Lattice constant a: calculated and measured

PuF3 (P63/mmc): calculated: PBEsol 4.07 Å | lab: 4.095 Å (LaF3 type (tysonite))
ThCr2Si2-type TbIr2Si2: calculated: PBEsol 4.036 Å | lab: 4.04 Å (diffraction)
antiperovskite Mn3InC: calculated: PBE 3.943 Å | lab: 3.997 Å (room-temperature powder XRD)
ErOs2Si2 (I4/mmm): calculated: PBEsol 4.115 Å | lab: 4.116 Å (diffraction)
CaCo2Si2 (I4/mmm): calculated: r²SCAN 3.866 Å; PBEsol 3.845 Å | lab: 3.916 Å (X-ray diffraction); 3.92 Å
Heusler Pd2MnSn: calculated: LDA 6.251 Å; PBE 6.424 Å; HSE06 6.422 Å; PBEsol 6.32 Å; PBE0 6.425 Å | lab: 6.38 Å (L21, 298 K)
NaWF6 (Fm-3m): calculated: r²SCAN 8.298 Å | lab: 8.18 Å (powder X-ray diffraction)
CaCu5 (P6/mmm): calculated: r²SCAN 5.068 Å; PBE 5.123 Å; PBEsol 5.021 Å | lab: 5.092 Å (D2d); 5.09 Å (CaCu5 type); 5.1 Å (Zn5Ca type); 5.082 Å